DFT results

Calculations on V7Ge4 (P63/mmc, no. 194) with r2SCAN yield a highest magnetic moment on any atom of 1.05 μ_B, a magnetic polarization J of 0.00 T, an absolute DOS spin polarization at EF of 0.00 % and a magnetic energy difference ΔE = E_other − EFM (lowest-energy other order) of -15 meV per magnetic atom.

With r2SCAN, we obtain for NiRh3Al5O (I-4m2, no. 119) a crystal density of 6.76 g/cm^3, a decomposition energy ΔEd (compound minus competing phases) of 51 meV/atom, a cohesive energy of 5.53 eV atom⁻¹ and a density of states at the Fermi energy of 0.20 per eV per atom.

With r2SCAN, we obtain for ScZr2Ta3C6 (C2/m, no. 12) a crystal density of 9.81 g/cm^3, a decomposition energy ΔEd (compound minus competing phases) of -7 meV/atom, a cohesive energy of 7.95 eV atom⁻¹ and a density of states at the Fermi energy of 0.23 per eV per atom.

With r2SCAN+rVV10, we obtain for In2SbS2 (P-3m1, no. 164) a mean atomic volume of 28.4 Å³ per atom.

With an estimate of Ce³⁺'s light (PBEsol ΔSCF and a learned potential's force constants, scaled to measurement), we obtain for paraelectric BaAl2O4 (remark: in a strongly distorted host) a predicted energy of the 5d–4f luminescence of Ce³⁺ of 3.62 eV.

With r2SCAN+U, we obtain for the (100) face of Y5V2O12 (P-1, no. 2) a surface energy of 1.24 J/m².

With r2SCAN+rVV10, we obtain for the (01-11) face of KAuIn2S4 (P-3m1, no. 164) a surface energy of 0.44 J/m².

With r2SCAN, we obtain for Mg4Ti15ReN20 (P2/m) a crystal density of 5.59 g/cm^3, a decomposition energy ΔEd (compound minus competing phases) of 34 meV/atom, a cohesive energy of 6.19 eV atom⁻¹ and a density of states at the Fermi energy of 0.31 per eV per atom.

Calculations on the (101) surface of tetragonal WSi2 (I4/mmm) (slab: large) with RPBE yield a DFT (RPBE) adsorption energy for C* of 2.50 eV, a DFT (RPBE) adsorption energy for O* of -0.63 eV and a ΔE_C* − ΔE_O* (RPBE) of 3.12 eV.

With r2SCANh, we obtain for KNa11BiNb3O16 (Cm, no. 8) a heat of formation of -2.18 eV atom⁻¹.

With r2SCAN, we obtain for MgNi6SnN2 (Fm-3m) a bulk modulus B0 of 196 GPa.

With RPBE, we obtain for the (0001) face of Hf4Zr2Sn3N4 (P-6m2, no. 187) (slab: large) a DFT (RPBE) adsorption energy for H* of 0.36 eV.

Calculations on TlAg6Cu6Al11S24 (P1, no. 1) with r2SCANh yield a heat of formation of -0.87 eV atom⁻¹.

Calculations on ordered Na0.875Li0.125 (P4/nmm, no. 129) with r2SCAN yield a shear modulus μ of 4 GPa and a Young's modulus of 10 GPa.

With r2SCAN, we obtain for Cs2ZrTi3O9 (P63/m) a mean atomic volume of 17.8 Å³ per atom.

Calculations on BaIn2O4 (P21/c, no. 14) with HSE06 yield a heat of formation of -1.93 eV atom⁻¹.